Calculated properties

CaCdPH (P6₃mc, No. 186), (0001) in-plane biaxial strain of -1% by HSE06 → computed band gap 1.86 eV
LiBa₂CuO₄ (P4/mmm, No. 123) by PBEsol → bulk modulus 91 GPa
Cd2Sn2HgTe5 (Cm) by PBEsol → density of states within about 0.2 eV of the Fermi level 0.263 states/eV per atom
Fe5In (P4/mmm) by PET-OMat-S (machine-learned potential) → formation energy 0.12 eV per atom
MnCu₄S₅ (I-4, No. 82), (001) in-plane biaxial strain of +2% by PBEsol → density of states within about 0.2 eV of the Fermi level 0.459 states/eV per atom, spin polarisation near the Fermi level 39.10 %, largest spin moment on one atom 1.630 μB, energy relative to the unstrained cell 3.398 meV/atom, mean in-plane stress, positive in tension 1.592 GPa
La₃Cu₂Sn₄ (C2/m, No. 12), (100) in-plane biaxial strain of -1% by PBEsol → volume 25.3 Å³ per atom
K₂NaTa₃O₉ (P-3m1, No. 164), (0001) in-plane biaxial strain of -1.6% by PBEsol → energy relative to the unstrained cell 7.526 meV/atom, mean in-plane stress, positive in tension -5.726 GPa
NaZnF₃ (R3c, No. 161) by PBEsol → formation energy -2.48 eV per atom [measured: NaZnF3 (Pnma): formation enthalpy -1344 kJ/mol (powder, 298 K, solution calorimetry in nitric acid)]